Simulation summary

Calculations on monoclinic hafnium zirconium cobalt phosphide (HfZrCoP) (P2_1/m) with DFT-PBE yield a density of states within about 0.2 eV of the Fermi level of 0.786 states/eV per atom.
Calculations on WZ gallium arsenide with DFT-PBE yield a density of 5.062 g/cm³, a mean distance to the nearest neighbour of 2.485 Å, a lattice constant a of 4.052 Å, a lattice constant c of 6.675 Å and a mean distance from the Ga site to its 4 nearest neighbours of 2.488 Å. As measured, it has a = 3.989, c = 6.564 Å (powder). As measured, GaAs (F-43m) has a density of 5.32 g/cm³ (semi-insulating).
With DFT-PBE, we obtain for cubic MnZn intermetallic (Pm-3m) (+2% biaxial strain parallel to (110)) a net moment of 1.41 μB/atom.
Calculations on orthorhombic vanadium manganese boride (VMnB4) (Pmmm) with DFT-r2SCAN (remark: doubtful: it includes the strain energy of another functional's geometry) yield an energy of formation of -0.49 eV/atom.
Calculations on tetragonal strontium titanium tin oxide (Sr2TiSnO6) (P4/mmm) (+0.5% uniaxial strain parallel to [100]) with MACE-MPA-0 (machine-learned potential) yield a volume of 13.0 Å³/atom.
Calculations on hexagonal Ge3Hf3N8 (P-6) with DFT-PBEsol yield a volume of 14.6 Å³/atom.
Calculations on trigonal Ga2CO (P3m1) (P = 5 GPa) with DFT-PBEsol yield a volume of 12.1 Å³/atom.
Calculations on a nanosheet of GeSSe (fixed SnSSe cell) with HSE06@PBE (remark: doubtful) yield an electron affinity of 5.61 eV.